Simulation summary

Ti₉C₄O₂ (P3̄c1)
functional: r2SCAN meta-GGA
mean atomic volume: 12 Å³ per atom

Sc4Sb3Se (Cmmm)
functional: r2SCAN meta-GGA
mean atomic volume: 24 Å³ per atom

YW₃B₄ (Pmm2)
functional: r2SCAN meta-GGA
mean atomic volume: 12 Å³ per atom

Ca₈PdN₄ (F4̄3m)
functional: r2SCAN meta-GGA
mean atomic volume: 22 Å³ per atom

Sc₄Ni₂Cu₃ (P3̄m1)
functional: r2SCAN meta-GGA
mean atomic volume: 16 Å³ per atom

Ti2RhCu3 (Fddd)
functional: r2SCAN meta-GGA
mean atomic volume: 13 Å³ per atom

Mo2Cr4Zn3C3 (C2/c)
functional: r2SCAN meta-GGA
mean atomic volume: 12 Å³ per atom

double perovskite Ba₂DyReO₆
functional: r2SCAN meta-GGA
mean atomic volume: 15 Å³ per atom

TlZrPS5 (P-1)
functional: r2SCAN+rVV10
mean atomic volume: 25 Å³ per atom

SrPbSn₂Se₄ (P2/m)
functional: r2SCAN+rVV10
mean atomic volume: 28 Å³ per atom

yaroshevskite (Cu₉V₄O₁₈Cl₂)
functional: r2SCAN+U
mean atomic volume: 13 Å³ per atom
experiment: volume = 13.40 Å³/atom (diffraction)

C₇H₉ClO₃ (P2₁)
functional: r2SCAN+rVV10
mean atomic volume: 10 Å³ per atom

In2S3 (Fddd)
functional: r2SCAN meta-GGA
mean atomic volume: 23 Å³ per atom
experiment: In2S3 (R-3c): volume = 21.83 Å³/atom (diffraction)

Y3Ir2Ag (P4/mmm)
functional: r2SCAN meta-GGA
mean atomic volume: 21 Å³ per atom

HfPdGa2 (Pnma)
functional: r2SCAN meta-GGA
mean atomic volume: 16 Å³ per atom

Sc2Mg8Ag (P4/mmm)
functional: r2SCAN meta-GGA
mean atomic volume: 23 Å³ per atom

La2O2Te (P63/mmc)
functional: r2SCAN meta-GGA
mean atomic volume: 23 Å³ per atom
experiment: La2O2Te (I4/mmm): volume = 22.26 Å³/atom (diffraction)

BiGaTi2S6 (P21/m)
functional: r2SCAN meta-GGA
mean atomic volume: 22 Å³ per atom

ZnPtF₅ (C2/c)
functional: r2SCAN meta-GGA
mean atomic volume: 14 Å³ per atom

CaRh2Sn4 (Pnma)
functional: r2SCAN meta-GGA
mean atomic volume: 21 Å³ per atom

YNi₄Si (Cmmm)
functional: r2SCAN meta-GGA
mean atomic volume: 13 Å³ per atom

NiGe2 (Pnnm)
functional: r2SCAN meta-GGA
mean atomic volume: 15 Å³ per atom

Fe₄(PO₄)₃(OH)₃ (C2/c)
functional: r2SCAN+U
mean atomic volume: 11 Å³ per atom
experiment: volume = 10.53 Å³/atom (diffraction)

Sc₂RuGa₃ (R3̄m)
functional: r2SCAN meta-GGA
mean atomic volume: 17 Å³ per atom